Computed values

DFT-HSE06 run on LaHo3(OH)12 (P-6) (remark: 4f levels left out) finished: calculated band gap = 5.44 eV
r²SCAN+U+rVV10 run on Fe2O(NO3)4 (C2/c) finished: shear modulus = 12 GPa, Young's modulus = 29 GPa
DFT-r2SCAN run on Ag8Ir8O27 (P-4m2) finished: shear modulus = 82 GPa, Young's modulus = 209 GPa
DFT-r2SCAN run on ScTi2V3Ga3C3 (Cmc21) finished: volume = 13.0 Å³ per atom
DFT-r2SCAN run on ordered K0.5Li0.5C (Pmmn) finished: formation energy = 0.01 eV per atom
r²SCAN+rVV10 run on chalcopyrite AgAlTe2 finished: volume = 30.3 Å³ per atom; vs expt.: volume = 29.31 Å³/atom (diffraction)
an estimate of Ce³⁺'s light (r²SCAN+U ΔSCF and a learned potential's force constants, scaled to measurement) run on BaInI3 (P21/c) finished: estimated energy of Ce³⁺'s 5d-4f emission = 2.78 eV
DFT-r2SCAN run on LiCu4Sn (F-43m) finished: density = 7.61 g/cm³, energy above competing phases = 38 meV/atom, cohesive energy = 3.50 eV/atom, states at Fermi level = 0.47 per eV per atom
DFT-r2SCAN run on Ru16Si16H (I4/mmm), no spin finished: density = 8.56 g/cm³, cohesive energy = 5.95 eV/atom, states at Fermi level = 0.15 per eV per atom
r²SCAN+rVV10 run on CsAgHfTe3 (P21/m) finished: calculated band gap = 0.46 eV
DFT-r2SCAN run on Cd3SiO5 (P4/nmm), (110) surface finished: surface energy = 1.11 J/m²
DFT-r2SCAN run on Cu2TiO3 (Pccm) finished: shear modulus = 23 GPa, Young's modulus = 65 GPa